Simulation summary

Q: What does r²SCAN give for antiperovskite La3InO (pressure: 0.5 GPa)?
A: The a is 5.074 Å, the theoretical density is 6.959 g/cc, the mean NN distance is 2.747 Å, the shortest O–neighbor distance in the first coordination shell is 2.537 Å, the longest O–X distance (X = first-shell neighbor) is 2.537 Å and the relative volume change is -0.679 %.
In the lab, La3InO (Pm-3m) at ambient pressure shows a = 5.072 Å (X-ray powder diffraction).

Q: What does r²SCAN give for tungsten triselenide (Im-3) (-2% equibiaxial strain in (001))?
A: The total energy per atom referenced to zero strain is 11.27 meV/atom and the ⟨σ_∥⟩ (tension positive) is -4.348 GPa.

Task: estimate the GGA-PBEsol result for MgCd4Te5 (I-4m2) (-3% equibiaxial strain in (001)).
Answer: lowest optical phonon frequency at Γ (imaginary shown as negative) 26.65 1/cm

Q: What does HSE give for Mg2ScWO6 (C2/m)?
A: The electronic DOS in a window of about ±0.4 eV centered on the Fermi energy is 0.207 states/eV per atom and the ω_max(Γ) of the simulation cell is 800.0 1/cm.

Task: estimate the GGA-PBEsol result for potassium hexafluoroosmate(V) (R-3m).
Answer: total magnetic moment per atom 0.38 μB/atom

Task: estimate the GGA-PBEsol result for Zn2Ge2P3Sb (C2).
Answer: ΔE_f -0.12 eV atom⁻¹

Task: estimate the rSCAN result for LiLaTe2 (R-3m).
Answer: calculated VBM–CBM gap 1.47 eV

Q: What does r²SCAN give for Au4Ca4BiSb3 (P-43m)?
A: The theoretical density is 8.037 g/cc, the mean NN distance is 2.929 Å, the a is 6.801 Å, the mean bond length at the Bi site for 4-fold coordination is 2.992 Å and the mean bond length at the Sb site for 4-fold coordination is 2.929 Å.

Q: What does HSE give for Ta2Co (I4/mcm) (-1% biaxial strain in the (001) plane)?
A: The calculated VBM–CBM gap is 0.00 eV.
When unstrained Ta2Co (C16, I4/mcm) is measured, the band gap is 0 eV (a metal, no gap).

Task: estimate the GGA-PBEsol result for Hg4Mg3Se2Te5 (R3m) (remark: without LO-TO splitting).
Answer: ω_max(Γ) 287 1/cm

Task: estimate the r²SCAN result for Ca2RhCuGa (Imm2).
Answer: longest Ca–X distance (X = first-shell neighbor) 3.573 Å

Q: What does HSE give for Be4TeS3 (Pm)?
A: The calculated VBM–CBM gap is 2.48 eV.